Computed values

Within DFT (PBE), Na2PtC2 (space group P-3m1, no. 164) is found to have a calculated energy band gap of 0.3 eV.
CeTaO4 (space group Cmc21) was studied in HSE06 hybrid DFT, where its calculated energy band gap equals 3.0 eV.
Within HSEsol, Cs2AgTaS4 (space group C2, no. 5) is found to have a calculated energy band gap of 3.4 eV.
Within HSEsol, K2PtCl6-type Rb2TeCl6 is found to have a calculated energy band gap of 3.2 eV. As measured, it has an optical gap of 2.38 eV (300 K, diffuse reflectance).
Within r2SCAN meta-GGA, CuGeO3 (space group P4/m, no. 83) is found to have a calculated energy band gap of 1.8 eV. As measured, CuGeO3 (Pmma) has an optical gap of 3.5 eV (roughly, at an unstated temperature, from the absorption edge).
double perovskite Cs2NaYBr6 was studied in GW (G0W0@r²SCAN), where its calculated energy band gap equals 7.2 eV.
KBi2CdO6 (space group P-1, no. 2) was studied in HSE06 hybrid DFT, where its calculated energy band gap equals 1.7 eV.
Within r2SCAN meta-GGA, Na2CuBi (space group Cmcm, no. 63) is found to have a calculated energy band gap of 0.7 eV.
Within DD-r²SCANH with spin-orbit coupling, BaLu2ZnO5 (space group I4/mcm) is found to have a calculated energy band gap of 6.0 eV.
Within HSE06 hybrid DFT, Ba4HfSb2Se2S (space group R3m) is found to have a calculated energy band gap of 0.2 eV.
MgGaSe2Br (space group P3m1, no. 156) was studied in r²SCAN+rVV10, where its calculated energy band gap equals 1.5 eV.
WCl6 (space group Cm, no. 8) was studied in an optimally tuned hybrid with spin-orbit coupling, where its calculated energy band gap equals 3.2 eV.